First-principles data

| crystal | symmetry | case | experiment | method | remark | result |
|---|---|---|---|---|---|---|
| orthorhombic AsGeS | Pnna | Ge vacancy defect, Wyckoff 4c, x = 0.25, y = 0, z = 0.24 | - | r2SCAN+rVV10 with HSE06 band edges | further charges may be stable | transition level above valence band (+2/0) 0.49 eV; transition level below conduction band (+2/0) 2.09 eV; transition level above valence band (0/-1) 0.78 eV; transition level below conduction band (0/-1) 1.81 eV; transition level above valence band (-1/-2) 1.83 eV; transition level below conduction band (-1/-2) 0.76 eV |
| (101)-oriented tetragonal Ba2F6Ni surface | I4/mmm | top layer half a plane of F, then Ba | - | r2SCAN+U | - | outer atoms move out from slab middle (F) -0.17 Å |
| orthorhombic B3V2 | Cmcm | neutral vanadium vacancy defect, V-rich growth conditions, 4c site at fractional coordinates (0, 0.07, 0.25) | - | r²SCAN | - | unrelaxed formation energy 3.07 eV; change of net moment 0.0 μB |
| tetragonal ordered Mg0.5Hg0.5Se | P-4m2 | Se vacancy defect, optimal growth conditions for forming the defect | - | r2SCAN+rVV10 with HSE06 band edges | - | formation energy with Fermi level at valence band top (charge +2) 0.15 eV; formation energy with Fermi level at valence band top (charge 0) 1.81 eV; formation energy with Fermi level at valence band top (charge -1) 3.56 eV; formation energy with Fermi level at valence band top (charge -2) 5.03 eV |
| (10-2)-oriented monoclinic IrK2Na2O4 surface | P21/c | top layer K, then Na | - | r²SCAN | - | moment within spheres of topmost atoms (Ir) 1.16 μB |
| Al | Fm-3m | (110) surface, ending in half a plane of Al over Al | Al (Fm-3m): mean surface energy = 0.98 J/m² | r²SCAN | - | surface energy 1.15 J/m2 |
| (0001)-oriented rhombohedral S2Zr surface | R-3m | top layer S, then Zr, S and S, from the bulk band edges | S2Zr (P-3m1): ionisation energy = 6.9 eV (single crystal, (001) face, photoemission threshold) | HSE | - | ionization energy 6.90 eV |
| triclinic CuO6Y3 | P-1 | - | - | r²SCAN | - | formation energy -3.07 eV/atom |